Simulation summary

Mo2Se2Te6WZr (No. 6)
functional: DFT-LDA
N(E) within ~0.4 eV of EF: 0.445 states/eV per atom

Sn2S3Se, sheet
functional: HSE
theoretical Eg: 1.88 eV

BaPbH6 (R-3m), (11-20) surface, 7.2 Å film
functional: PBE+D3(BJ)
IP: 4.78 eV

O3-NaO2Sc (No. 166), (11-20) facet, 4.7-Å-thick slab
functional: GGA-PBEsol
theoretical Eg^dir: 2.520 eV

Pb7S5Te2 (No. 2), neutral antisite Pb on the S sublattice (Pb_S) (site 3 of 3), 28-atom host supercell
functional: GGA-PBE
remark: doubtful
net spin magnetisation per cell: 0.415 μB
largest single-site spin moment (m_max): 0.212 μB

Mn2NiZn (No. 123), (110) facet, 6.2-Å-thick slab
functional: GGA-PBE
N(E) within ~0.2 eV of EF: 0.605 states/eV per atom
spin polarization ratio near the Fermi energy: -27.87 %
largest single-site spin moment (m_max): 3.739 μB

β-mercury(II) sulfide (No. 216), (110) facet, 12.5-Å-thick slab
functional: GGA-PBE
IP: 5.51 eV
measured: HgS (phase not stated): ionisation energy 5.9 eV (photoelectric threshold)

ordered PbGe0.5Sn0.5 (No. 25)
functional: GGA-PBEsol
average volume per atom: 34.4 Å³ per atom

MoSiC2 (P3m1), Fe substituting for Mo (site 1 of 2), 1 in 8
functional: GGA-PBE
remark: doubtful: it includes the strain energy of another functional's geometry
substitution energy E_sub: 0.51 eV

Ti2SiGe (C2/m)
functional: DFT-LDA
N(E) within ~0.4 eV of EF: 0.666 states/eV per atom

FH4P (No. 186)
functional: PBEsol0
theoretical maximum bandgap in the neighbourhood of the Fermi energy: 7.185 eV
theoretical energy gap between occupied and unoccupied states: 7.185 eV

gold
functional: r²SCAN+rVV10
K0: 168 GPa
measured: bulk modulus 173 GPa